First-principles data

According to GGA-PBE, hexagonal InFeO₃ has a density of 5.974 g/cm³, a mean distance to the nearest neighbour of 2.028 Å, a lattice constant a of 3.387 Å, a lattice constant c of 12.23 Å and a mean distance from the Fe site to its 5 nearest neighbours of 1.975 Å. Experimentally, it has a = 3.327, c = 12.175 Å (296 K, diffraction).

At the GGA-PBE level, GdFeO3-type lanthanum vanadite (AFM, alternating (001) planes) shows a density of 6.501 g/cm³ and a mean distance to the nearest neighbour of 2.087 Å.

According to GGA-PBEsol, CoPt (#221) has a density of 16.12 g/cm³, a mean distance to the nearest neighbour of 2.571 Å, a lattice constant a of 2.969 Å and a mean distance from the Pt site to its 8 nearest neighbours of 2.571 Å. As measured, CoPt (P4/mmm) has a density of 15.5 g/cm³ (equiatomic permanent-magnet alloy).

At the GGA-PBEsol level, ordered Hg₀.₅Zn₀.₅Se (#156) shows a density of 6.881 g/cm³, a mean distance to the nearest neighbour of 2.503 Å, a lattice constant a of 4.145 Å, a lattice constant c of 6.876 Å and a mean distance from the Hg site to its 4 nearest neighbours of 2.627 Å.

According to GGA-PBEsol, InNbO₄ (indium niobate) (#119) (P = 15 GPa) has a density of 5.876 g/cm³, a mean distance to the nearest neighbour of 1.961 Å and a shortest distance from In to another atom of 2.023 Å.

At the LDA level, ScYO₃ (#148) shows a density of 4.844 g/cm³, a mean distance to the nearest neighbour of 2.083 Å, a lattice constant a of 5.470 Å, a lattice constant c of 14.44 Å and a mean distance from the Y site to its 6 nearest neighbours of 2.253 Å. In the lab, ScYO3 (perovskite, Pnma) shows a density of 4.931 g/cm³ (from unit-cell volume).

At the GGA-PBEsol level, ordered In₀.₅Al₀.₅N (#156) shows a density of 5.480 g/cm³, a mean distance to the nearest neighbour of 1.953 Å, a lattice constant a of 3.304 Å, a lattice constant c of 5.442 Å and a mean distance from the Al site to its first shell of neighbours of 1.868 Å.

According to GGA-PBE, Mg₆ZnS₇ (#166) has a density of 2.918 g/cm³, a mean distance to the nearest neighbour of 2.602 Å, a lattice constant a of 3.687 Å, a lattice constant c of 63.16 Å and a mean distance from the S site to its 6 nearest neighbours of 2.606 Å.